When Heusler FeCo$_2$Ga (external pressure of 4.5 GPa) is calculated with PBEsol, the volume is 11.1 Å³ per atom. In experiments on FeCo2Ga (Fm-3m) at ambient pressure, the volume is 11.80 Å³/atom (diffraction).

When ZrTiW$_2$C$_3$ [#8] is calculated with mBEEF, the volume is 12.0 Å³ per atom.